Fe3Ni5 (P2/m) by PET-OMat-S (machine-learned potential) -> bulk modulus 250 GPa
Hf2SnSiO8 (I-4m2) by SevenNet-0+D3(BJ) (machine-learned potential) -> bulk modulus 200 GPa
AlB2In5P8 (Pm) by PET-OMAD-S (machine-learned potential) -> bulk modulus 77 GPa
SbScTe3 (P2/m) by MACE-MPA-0+D3(BJ) (machine-learned potential) -> bulk modulus 28 GPa
LuNi3Sb3Y2 (P3m1) by PET-OMat-S+D3(BJ) (machine-learned potential) -> bulk modulus 106 GPa
rock-salt lead selenide (Fm-3m) by MACE-MPA-0 (machine-learned potential) -> bulk modulus 44 GPa; vs lab value: bulk modulus 50 GPa
As4Ge3 (P-43m) by RPBE -> bulk modulus 43 GPa
ordered Sn0.25Ge0.375Si0.375 (P3m1) by SevenNet-0 (machine-learned potential) -> bulk modulus 51 GPa
Ba2CaO12SrTi4 (I4/mmm) by LDA -> bulk modulus 199 GPa
zinc-blende tantalum carbide by PBEsol -> bulk modulus 238 GPa; vs lab value: TaC (Fm-3m): bulk modulus 344 GPa (room-temperature experiment of Brown et al. 1966)
InAlGa2Sb4 (Pmm2) by PBE -> bulk modulus 43 GPa
antimony(III) telluride (Pnma) by MACE-MPA-0+D3(BJ) (machine-learned potential) -> bulk modulus 24 GPa; vs lab value: Sb2Te3 (R-3m): bulk modulus 44.8 GPa (single crystal)